DFT results

TlInH₂S₂ [#2]; r2SCAN+D3(BJ); ΔHf: -0.35 eV atom⁻¹
TaWRu3Co3 [P4mm]; SevenNet-0 (machine-learned potential); min. optical phonon freq. at Γ (imag. as negative): 85.11 1/cm
MgCd₂ZnTe₄ [#25]; HSE; ΔHf: -0.71 eV atom⁻¹
Mg₄RhPd [#123]; HSE; bulk modulus K: 65 GPa
L12 Fe₃Ge; r²SCAN; average volume per atom: 12.3 Å^3/atom [measured: Fe3Ge (P63/mmc): volume = 12.21 Å³/atom (diffraction)]
Rb₂NbSeBr₄Cl [#107]; r²SCAN; average volume per atom: 32.5 Å^3/atom
TlRhF₆ [#148]; GGA-PBEsol; effective mass of electrons: 0.98 m_e
LaH₂Br [#166]; rVV10 (remark: without LO-TO splitting); highest optical phonon frequency at Γ: 1079 1/cm
FrKBr₂ [#166]; PET-MAD-S 1.6+D3(BJ) (machine-learned potential); bulk modulus K: 13 GPa
zinc silicon nitride [#166], uniaxial ε_[0001] = +1.5%, ε⊥ = 0; GGA-PBEsol; elastic strain energy: 2.583 meV per atom; σ (uniaxial, tension positive): 7.255 GPa
In₄GaAs₄Sb [#160]; GGA-PBEsol; average volume per atom: 28.3 Å^3/atom
BaHOAt [#12]; r2SCAN+D3(BJ); ΔHf: -2.08 eV atom⁻¹
Cd2Sc3InO8 [R-3m], -1.2% biaxial strain in the (0001) plane; MN15-L; theoretical minimum direct energy gap: 3.107 eV
Na2AlH5 [P4/mmm]; evGW0@PBEsol; theoretical minimum direct energy gap: 4.873 eV
ScFeCo₂C [#123]; GGA-PBEsol; average volume per atom: 10.7 Å^3/atom
Ge₂PtSe₃S₃ [#8]; r2SCAN+rVV10; theoretical density: 5.826 g cm⁻³; average nearest-neighbor distance: 2.431 Å; lattice parameter along the a axis: 13.24 Å; lattice parameter b: 3.549 Å; unit-cell parameter c: 8.566 Å; interaxial angle β in the conventional cell: 107.6 °